With r²SCAN+rVV10, we obtain for ZrCuSiP in P4/nmm a volume of 15.1 Å³/atom.
Calculations on Ni2O3 in R-3, #148 with r2SCAN meta-GGA yield a volume of 8.9 Å³/atom.
With DFT (PBE), we obtain for CdMn2O4 in I41/amd a volume of 12.3 Å³/atom.
With r2SCAN meta-GGA, we obtain for La3SmO6 in P3m1, #156 a volume of 16.0 Å³/atom.
In the lab, WS2 (P63/mmc) shows a volume of 17.68 Å³/atom (diffraction). With DFT (PBE), we obtain for WS2 in R3m, #160 a volume of 21.9 Å³/atom.
With r²SCAN+rVV10, we obtain for Rb2ZrI6 in P-3m1, #164 a volume of 41.7 Å³/atom.
Calculations on (SOCl2)(PO2Cl3) in P1, #1 with r²SCAN+D4 yield a volume of 23.1 Å³/atom.
Calculations on Ba2TmBiO6 in C2/m, #12 with DFT (PBE) yield a volume of 16.0 Å³/atom.
Experimentally, ZrCoSn (P-62m) has a volume of 17.48 Å³/atom (diffraction). With r2SCAN meta-GGA, we obtain for ZrCoSn in P-62m, #189 a volume of 17.6 Å³/atom.
As measured, CsAuSe (Cmcm) has a volume of 35.34 Å³/atom (diffraction). Calculations on CsAuSe in Cmcm, #63 with r2SCAN meta-GGA yield a volume of 36.8 Å³/atom.
Calculations on U4BeBN2 in R3m with r2SCAN meta-GGA yield a volume of 14.6 Å³/atom.
With DFT (PBE), we obtain for CaNiC2 in Amm2, #38 a volume of 12.7 Å³/atom.
With r²SCAN+U, we obtain for Li2MnF4 in Imma, #74 a volume of 11.0 Å³/atom.
With r2SCAN meta-GGA, we obtain for TmPt4Ag in F-43m, #216 a volume of 17.5 Å³/atom.
As measured, CoO2 (Cm) has a volume of 10.12 Å³/atom (diffraction). Calculations on CoO2 in I4_1/amd, #141 with r2SCAN meta-GGA yield a volume of 9.5 Å³/atom.
With r2SCAN meta-GGA, we obtain for YTa2B2C in I4/mmm a volume of 14.3 Å³/atom.
Calculations on Mg4Pd in P4/nbm, #125 with DFT (PBE) yield a volume of 21.8 Å³/atom.
With BEEF-vdW, we obtain for Zr6FeIn2 in P-62m a volume of 21.8 Å³/atom.
Calculations on Tc2MnB3 in Pnma, #62 with r2SCAN meta-GGA yield a volume of 9.5 Å³/atom.
As measured, Mg3BN3 (P63/mmc) has a volume of 12.46 Å³/atom (diffraction). Calculations on Mg3BN3 in P-6m2, #187 with r²SCANh yield a volume of 12.3 Å³/atom.
In experiments on K2Pb2O3 (I213), the volume is 21.31 Å³/atom (diffraction). With r2SCAN meta-GGA, we obtain for K2Pb2O3 in I2_13, #199 a volume of 21.6 Å³/atom.
With r²SCAN+rVV10, we obtain for Rb3Bi2Br9 in P1, #1 a volume of 36.0 Å³/atom.
Calculations on GdBiThO2 in I4mm, #107 with r2SCAN meta-GGA yield a volume of 20.7 Å³/atom.
Calculations on La2MnI in P-6m2, #187 with DFT (PBE) yield a volume of 31.6 Å³/atom.